{"compound": "GeHgLi₂Te₄", "space_group": "I4̄2m", "system": "temperature: 300", "method": "Boltzmann equation in r²SCAN", "mean lattice thermal conductivity at 300 K by the Boltzmann equation in r2SCAN [W/(m K)]": 1.46, "lattice thermal conductivity in its worst direction at 300 K by the Boltzmann equation in r2SCAN [W/(m K)]": 1.08, "ratio of the best direction's lattice thermal conductivity to the worst's at 300 K by the Boltzmann equation in r2SCAN": 1.52, "mean width of the phonons, as a share of their frequency, at 300 K by the Boltzmann equation in r2SCAN [%]": 3.33, "share of the lattice thermal conductivity that is tunnelling between modes at 300 K by the Boltzmann equation in r2SCAN [%]": 4.17}
{"compound": "hexagonal O₈U₃", "method": "Meep, on r²SCAN", "wire-grid extinction ratio at 365 nm [dB]": 14.1, "wire-grid transmittance at 365 nm [%]": 75}
{"compound": "titanium beryllium silicide TiBeSi", "space_group": "P6₃/mmc", "method": "r2SCAN", "resistivity at 300 K of a square wire 8 nm wide in r2SCAN [μΩ cm]": 29.6}
{"compound": "platinum titanium oxide Pt₂TiO₆", "space_group": "P4₂/mnm", "system": "temperature: 300", "method": "r²SCAN+U", "lattice thermal conductivity in its best direction at 300 K by the Boltzmann equation in r2SCAN+U [W/(m K)]": 36.37, "mean lattice thermal conductivity with one isotope of each element at 300 K by the Boltzmann equation in r2SCAN+U [W/(m K)]": 30.15, "share of the heat-carrying phonons' scattering that is by four-phonon collisions at 300 K by the Boltzmann equation in r2SCAN+U [%]": 3.8, "free path beyond which half of the heat is carried at 300 K by the Boltzmann equation in r2SCAN+U [nm]": 85.3, "lattice thermal conductivity along a at 300 K by the Boltzmann equation in r2SCAN+U [W/(m K)]": 26.62, "lattice thermal conductivity along b at 300 K by the Boltzmann equation in r2SCAN+U [W/(m K)]": 26.62}
{"compound": "scandium bismuth nitride Sc₃BiN", "space_group": "Pm3̄m", "method": "r2SCAN", "magnetic moment [μB per atom]": 0.00}
{"compound": "La2NiIrO6", "space_group": "P21/c", "method": "r²SCAN+U", "density [g/cm³]": 8.34, "energy above competing phases [meV/atom]": -4}
{"compound": "trirutile O₆Ta₂V", "method": "HSE06", "calculated least direct gap [eV]": 1.49}
{"compound": "zincblende InP", "system": "wavelength: 670, thickness: 2000, diameter: 20, bias: 3, gap: HSE06, bands: semilocal", "method": "a photodiode's simulation (drift-diffusion, with HSE06's gap and AMSET on r²SCAN's bands)", "photodiode bandwidth [GHz]": 38.59, "quantum efficiency at 670 nm [%]": 100, "bandwidth-efficiency product [GHz]": 38.58, "saturation current density [A/cm²]": 3811.3}
{"compound": "Mg3B4O", "space_group": "R-3m", "method": "isotropic Eliashberg theory in r²SCAN", "superconducting temperature by isotropic Eliashberg theory [K]": 17.0}
{"compound": "ordered CuIn₁.₅Al₀.₅", "space_group": "P4/mmm", "method": "r²SCAN, from the Fermi surface", "mean plasma frequency [eV]": 7.92}
{"compound": "molybdenum osmium boride MoOsB₄", "space_group": "Pmma", "method": "r2SCAN", "reflectance at 58.4 nm by TDDFT [%]": 44.8, "reflectance at 30.4 nm by TDDFT [%]": 1.08, "depth of absorption at 58.4 nm by TDDFT [nm]": 5.6, "depth of absorption at 30.4 nm by TDDFT [nm]": 18.0}
{"compound": "O₈Te₃Ti", "space_group": "Ia3̄", "system": "gap: G0W0", "method": "the Bethe-Salpeter equation (on r²SCAN's bands, from G0W0's gap)", "calculated photon energy of the first bright exciton (counted from G0W0's gap) [eV]": 4.13}
{"compound": "CsKrF3", "space_group": "Cmmm", "system": "wavelength: 193", "method": "HSE06", "birefringence at 193 nm on HSE06's bands": 0.254}
{"compound": "calcium molybdenum oxide CaMo₂O₄", "space_group": "Fd3̄m", "method": "r²SCAN+U", "formation energy [eV per atom]": -2.35}
{"compound": "iridium aluminum germanide Ir₃AlGe₃", "space_group": "P4₁2₁2", "method": "r2SCAN", "density [g/cm³]": 12.07, "energy above competing phases [meV/atom]": 60, "cohesive energy [eV/atom]": 5.69}
{"compound": "ISbTe(100) slab", "space_group": "Pnma", "method": "r²SCAN+D4", "surface energy [J/m²]": 0.18}
{"compound": "CNTa₃(011̄5) slab", "space_group": "R3m", "method": "PBEsol", "surface energy [J/m²]": 2.09}
{"compound": "Pb3Ga4Al6HfO20", "space_group": "C2/m", "method": "r2SCAN", "magnetic moment [μB per atom]": 0.00}
{"compound": "Ge₄HgTe₅(112̄0) slab", "space_group": "P3m1", "method": "r²SCAN+rVV10", "surface energy [J/m²]": 0.41}
{"compound": "intermetallic LiY₄Mg₃", "space_group": "Pmmm", "method": "r²SCAN+rVV10", "spin polarisation of the current, negative for the minority spin [%]": 0.00, "root-mean-square Fermi velocity [10⁵ m/s]": 2.78, "lowest plasma frequency of any direction [eV]": 2.87, "resistivity times mean free path [10⁻¹⁶ Ω m²]": 15.8, "resistivity times mean free path, along the best axis [10⁻¹⁶ Ω m²]": 15.1, "resistivity times mean free path, along the worst axis [10⁻¹⁶ Ω m²]": 17.2}
{"compound": "magnesium nickel germanide Mg₂Ni₃Ge", "space_group": "P6₃/mmc", "system": "spin-orbit: if heavy", "method": "phonons alone in r²SCAN, at 300 K", "phonon-limited resistivity at 300 K in r2SCAN, with any correction for spin-orbit coupling [μΩ cm]": 13.47, "mean free path of electrons at 300 K in r2SCAN, with any correction for spin-orbit coupling [nm]": 15.5}
{"compound": "barium platinum telluride Ba₄PtTe", "space_group": "R3̄m", "method": "r²SCAN with the coupling to phonons", "Sommerfeld coefficient γ in r2SCAN [mJ/(mol K²)]": 10.89}
{"compound": "CaCdFeO₆Ta", "space_group": "R3", "method": "r²SCAN+U, an upper bound", "depth of the polar well [meV per atom]": 1.5, "barrier to reversing the polarisation [meV per atom]": 1.5}
{"compound": "sulvanite-type Cu₃Te₄V", "system": "temperature: 300", "method": "Boltzmann equation in r²SCAN+rVV10", "mean lattice thermal conductivity at 300 K by the Boltzmann equation in r2SCAN [W/(m K)]": 6.91, "lattice thermal conductivity in its worst direction at 300 K by the Boltzmann equation in r2SCAN [W/(m K)]": 6.91, "ratio of the best direction's lattice thermal conductivity to the worst's at 300 K by the Boltzmann equation in r2SCAN": 1.00, "mean width of the phonons, as a share of their frequency, at 300 K by the Boltzmann equation in r2SCAN [%]": 0.75, "share of the lattice thermal conductivity that is tunnelling between modes at 300 K by the Boltzmann equation in r2SCAN [%]": 0.74}
{"compound": "ordered In₀.₂₅Ga₀.₂₅Al₀.₅Sb", "space_group": "I4̄", "system": "temperature: 900, bands: hse06, carriers: electrons, doping: 19", "method": "AMSET without the carriers' screening of phonons (r²SCAN's bands fitted to HSE06's, with spin-orbit coupling)", "share of polar phonons in the pure crystal's scattering of electrons at 900 K [%]": 71, "rate at which polar phonons scatter electrons in the pure crystal at 900 K [per ps]": 27.6, "Seebeck coefficient with 10¹⁹ electrons per cm³ at 900 K by AMSET [μV/K]": -347}
{"compound": "BaF₉O₂Y₃(101̄0) slab", "space_group": "P6̄m2", "method": "r²SCAN+rVV10", "remark": "perhaps lowered by a distortion", "surface energy [J/m²]": 0.82}
{"compound": "ordered CuBSe₀.₅S₁.₅", "space_group": "C2", "method": "DD-RSH-CAM with spin-orbit coupling", "calculated band gap [eV]": 2.87}
{"compound": "rubidium magnesium manganese fluoride Rb₂MgMnF₆", "space_group": "Fm3̄m", "system": "temperature: 300", "method": "Boltzmann equation in r²SCAN+U", "remark": "without scattering by spins", "mean lattice thermal conductivity in r2SCAN+U at 300 K [W/(m K)]": 3.30, "lattice thermal conductivity in its worst direction at 300 K by the Boltzmann equation in r2SCAN+U [W/(m K)]": 3.34, "ratio of the best direction's lattice thermal conductivity to the worst's at 300 K by the Boltzmann equation in r2SCAN+U": 1.00}
{"compound": "intermetallic Zn₃Al", "space_group": "R3̄m", "method": "r2SCAN", "bulk modulus [GPa]": 88}
{"compound": "AgAlBeSe₄Zn", "space_group": "I4̄", "method": "evGW0 from r²SCAN", "least direct gap by evGW0 [eV]": 3.17}
{"compound": "LiN₂P", "space_group": "I4̄2d", "method": "HSE06", "volume [Å³ per atom]": 9.2, "experiment": "volume 9.31 Å³/atom (diffraction)"}
{"compound": "molybdenum boride Mo₃B₄", "space_group": "Immm", "method": "PBEsol", "density [g/cm³]": 8.28, "energy above competing phases [meV/atom]": 47, "states at Fermi level [per eV per atom]": 0.45}